Computed values

Q: What does LDA give for Ba$_{3}$SeTe$_{2}$ (Immm)?
A: The average volume per atom is 38 A^3/atom.

Q: What does r²SCAN-L give for BiIn$_{4}$Sb$_{3}$ (I4mm) (under 1.5 GPa)?
A: The average volume per atom is 29 A^3/atom.

Task: estimate the HSE06 result for LiYPtSi (F-43m).
Answer: average volume per atom 17 A^3/atom

Q: What does PBEsol give for Ti$_{3}$Sr$_{2}$BaO$_{9}$ (P4/mmm)?
A: The average volume per atom is 12 A^3/atom.

Task: estimate the PET-OMat-S (machine-learned potential) result for Cu3Au-type InPt$_{3}$ (uniaxially strained by +2.4% along [001]).
Answer: average volume per atom 17 A^3/atom
When unstrained InPt3 (Pm-3m) is measured, the volume is 15.86 Å³/atom (diffraction).

Task: estimate the LDA result for NaKCsSb (P$\bar{3}$m1) (uniaxially strained by -3% along [11$\bar{2}$0]).
Answer: average volume per atom 37 A^3/atom

Q: What does LDA give for SnCu$_{2}$MgS$_{4}$ (P$\bar{4}$2m)?
A: The average volume per atom is 20 A^3/atom.

Q: What does PET-OMAD-S (machine-learned potential) give for Zn$_{2}$Hg$_{2}$S$_{3}$Se (R3m)?
A: The average volume per atom is 23 A^3/atom.

Q: What does r²SCAN+SOC give for NbFr$_{2}$SeCl$_{5}$ (I4mm) (uniaxially strained by -1.5% along [001])?
A: The average volume per atom is 33 A^3/atom.

Q: What does r²SCAN-L give for InPt$_{4}$Sr (F$\bar{4}$3m)?
A: The average volume per atom is 19 A^3/atom.

Q: What does mBEEF give for Ta$_{3}$TiC$_{2}$ (P3m1)?
A: The average volume per atom is 13 A^3/atom.

Q: What does HSE06 give for CdCsCl$_{2}$Br (P4/mmm)?
A: The average volume per atom is 31 A^3/atom.

Task: estimate the r2SCAN result for LiLaOSe (P4/nmm).
Answer: average volume per atom 19 A^3/atom

Task: estimate the PET-OMAD-S (machine-learned potential) result for A15 Cr3Pt (Pm-3n).
Answer: average volume per atom 12 A^3/atom
As measured, it has a volume of 13.03 Å³/atom (diffraction).

Task: estimate the r²SCAN+D4 result for HgLi$_{2}$Br$_{4}$ (I$\bar{4}$2m) (under 0.5 GPa).
Answer: average volume per atom 28 A^3/atom

Q: What does PET-OMat-S (machine-learned potential) give for arsenopyrite-type RuSbS?
A: The average volume per atom is 19 A^3/atom.

Task: estimate the SCAN+rVV10 result for BaSr$_{3}$S$_{4}$ (Cmmm).
Answer: average volume per atom 29 A^3/atom

Task: estimate the r2SCAN result for GaBiF$_{6}$ (R$\bar{3}$).
Answer: average volume per atom 15 A^3/atom

Q: What does AM05 give for orthorhombic Ni$_{2}$BaP$_{4}$?
A: The average volume per atom is 17 A^3/atom.

Task: estimate the PBEsol result for Cd4SSe2Te (R3m) (-2% biaxial strain in the (10-10) plane).
Answer: average volume per atom 28 A^3/atom

Task: estimate the PET-OMAD-S (machine-learned potential) result for Al$_{6}$NiCo$_{3}$Ti$_{2}$ (I4mm) (under 3 GPa).
Answer: average volume per atom 13 A^3/atom

Task: estimate the r²SCAN+rVV10 result for Ga$_{2}$In$_{3}$P$_{3}$As$_{2}$ (Imm2).
Answer: average volume per atom 24 A^3/atom

Task: estimate the r2SCAN result for Y2AgSi (Amm2).
Answer: average volume per atom 24 A^3/atom

Task: estimate the HSE06 result for Ca5MgGe2O2 (Imm2).
Answer: average volume per atom 20 A^3/atom